Calculated properties

OFR2 gives Hg2Y3 (P4/mmm) (under 6 GPa) a density of electronic states g(E) within roughly 0.2 eV on either side of the Fermi level of 1.108 states/eV per atom.

WC gives CdHg3Zn3Te7 (R3m) (remark: doubtful: the gap is so narrow that the bands may be crossed or inverted) a theoretical minimum vertical band gap of 0.052 eV.

HISS gives CeSi2 (I41/amd) a density of electronic states g(E) within roughly 0.2 eV on either side of the Fermi level of 0.845 states/eV per atom.

PBEsol predicts that Li2MnGeSe4 (I-42m) has an elastic stiffness constant C44 of 13.22 GPa, a largest single-site spin moment (m_max) of 4.196 μ_B, a ν (Hill average) of 0.347, a longitudinal wave speed c_L in a polycrystal of 3.686 km/s, a polycrystalline shear wave velocity of 1.784 km/s and a Debye characteristic temperature from elastic data of 209.7 K.

PBEsol predicts that PrVOSe2 (C2/m) (-0.5% (001) biaxial strain) has a lattice parameter along the a axis of 11.30 Å, a lattice constant b of 3.782 Å, a cell parameter along the c axis of 8.256 Å, a mass density of 6.885 g/cc, a mean NN distance of 2.307 Å and a minimum first-shell distance around V of 1.957 Å.

r2SCAN+D3(BJ) gives ScBiSb2S3Te3 (Pm) a median of the energy distribution of optical transitions of 2.747 eV.

WC predicts that Cd3PbS2Te2 (R3m) has a volume of 31.4 Å^3/atom.

LDA predicts that WMn2GaB4 (Pmmm) has a volume of 8.8 Å^3/atom.

rSCAN gives MnAuCu (I4mm) a magnetic moment of 1.34 μ_B/atom.

HSE06 gives RuCo2Ni2Si10 (R3m) (under 12 GPa) a theoretical band gap E_g of 0.00 eV.

rVV10 gives α-tetrathiafulvalene (C6H4S4) (P21/c) (at 8 GPa) (remark: without LO-TO splitting) a highest phonon wavenumber at q = 0 (without LO–TO splitting) of 3192 1/cm.

HSE06+D3(BJ) predicts that ReMo3S7Se (P3m1) has a magnetic moment of 0.07 μ_B/atom.

N12 predicts that RbPbBi (P63mc) (+2% (11-20) biaxial strain) has a volume of 44.5 Å^3/atom.

HSE06 predicts that K2CaCd2Te4 (C2/m) has a formation energy from the elements of -1.08 eV atom⁻¹.

r²SCAN gives TlRbSn2O3 (R-3m) a theoretical band gap E_g of 0.99 eV.

PBEsol gives Au2InSn (Cm) a density of electronic states g(E) within roughly 0.4 eV on either side of the Fermi level of 0.391 states/eV per atom.

PET-OMat-S (machine-learned potential) gives Ni5AuIn9 (P31m) (remark: without LO-TO splitting) a highest phonon wavenumber at q = 0 (without LO–TO splitting) of 214 1/cm.

PBEsol predicts that CuAlSnSe4 (Imma) (remark: doubtful: the gap is so narrow that the bands may be crossed or inverted) has a theoretical minimum vertical band gap of 0.213 eV.

HSE06 predicts that CsKZn2As2 (P-3m1) has a formation energy from the elements of -0.54 eV atom⁻¹.

HSE06+BSE gives akimotoite (MgSiO3) (R-3) (-4.5% uniaxial strain along [1-100]) a n_BSE(589 nm) of 1.784. Experiment gives unstrained MgSiO3 (clinoenstatite) a refractive index of 1.66 (at 589 nm, single listed index).

r²SCAN predicts that chalcopyrite CdSiAs2 has a lattice parameter along the a axis of 5.920 Å, a cell parameter along the c axis of 10.94 Å, a mass density of 5.029 g/cc and a mean NN distance of 2.437 Å. As measured, CdSiAs2 (I-42d) has a = 5.885, c = 10.881 Å (experimental value quoted from earlier work) and a density of 5.12 g/cm³ (chalcopyrite, from lattice constants).

r2SCAN-L predicts that LuAlSi2 (P-3m1) has a density of electronic states g(E) within roughly 0.2 eV on either side of the Fermi level of 0.246 states/eV per atom.

HSE06 gives Ti5Ir3Ga2 (P3m1) (on the lattice of Ti5Cu3Ga2) a theoretical band gap E_g of 0.00 eV.

DD-RSH-CAM predicts that WCl6 (R-3) (at 4.5 GPa) has a theoretical minimum vertical band gap of 2.673 eV.